Computed values

[CHGNet 0.3.0+D3(BJ) (machine-learned potential)] tetragonal Ca2ScPO6 (I4/m, #87): lowest optical phonon at the zone centre (negative if imaginary) = -50.80 cm⁻¹
[HSE] hexagonal Cd2SSe (P63mc, #186), with the lattice vectors of Hg2SSe: computed band gap = 1.7 eV
[LDA] wurtzite GaP (P63mc) (remark: without LO-TO splitting): top optical phonon = 377 cm-1; vs experiment: GaP (zinc blende, F-43m): highest zone-centre phonon 367 cm⁻¹ (Raman spectroscopy)
[GGA-PBEsol] orthorhombic hafnium tin oxide (Hf3SnO8) (Amm2, #38): energy of formation = -3.1 eV/atom
[PBE+D3(BJ)] hexagonal Al2TeSe (P-6m2, #187), [11-20], [0001] shear strain component = +4.5%: hole mass (harmonic mean over directions) = 0.325 m_e, energy relative to the unstrained cell = 1.451 meV/atom, shear stress = 0.335 GPa
[GGA-PBEsol] Cr2IBr5, free-standing 2D crystal: net moment = 0.8 μB/atom
[HSE] monoclinic nickel hexathiohypodiphosphate (NiPS3) (C2/m, #12), +1% biaxial (001) strain at constant perpendicular cell length: net moment = 0.0 μB/atom
[GGA-PBEsol] orthorhombic yttrium scandium nitride (YSc5N6) (Pmmm, #47), -3% (001) biaxial strain: volume = 11 Å³/atom
[HSE06@PBE] InGaS2 (P-6m2), on the lattice of InGaSe2: computed band gap = 1.2 eV
[LDA] rhombohedral MgB2HfO6 (R-3, #148): energy of formation = -3.2 eV/atom
[GGA-PBEsol] orthorhombic cadmium zinc oxide (CdZn2O3) (Imm2, #44), +1.5% (001) biaxial strain (remark: doubtful: the gap is so narrow that the bands may be crossed or inverted): computed smallest direct gap = 0.062 eV
[MACE-MPA-0 (machine-learned potential)] TiTaCo6 (P4/mmm), +4.5% biaxial strain in the (100) plane: energy relative to the unstrained cell = 29.25 meV/atom, mean in-plane stress, positive in tension = 7.706 GPa
[GGA-PBE] SnSc2Se4, sheet (remark: doubtful): ionization energy = 5.9 eV
[GGA-PBEsol] tetragonal magnesium manganese oxide (MgMnO2) (P4/mmm, #123), with the lattice vectors of MgFeO2: mean distance to the nearest neighbour = 1.989 Å, mean distance from the Mn site to its 4 nearest neighbours = 1.869 Å
[GGA-PBE] Sr2HfMnO6 (P4/mmm), -1% uniaxial strain along [001] (remark: not the ground state): mean transverse strain = 0.210 %
[PBE+D3(BJ)] trigonal calcium zinc arsenide (CaZn2As2) (P-3m1, #164): volume = 20 Å³/atom; vs experiment: volume 21.03 Å³/atom (diffraction)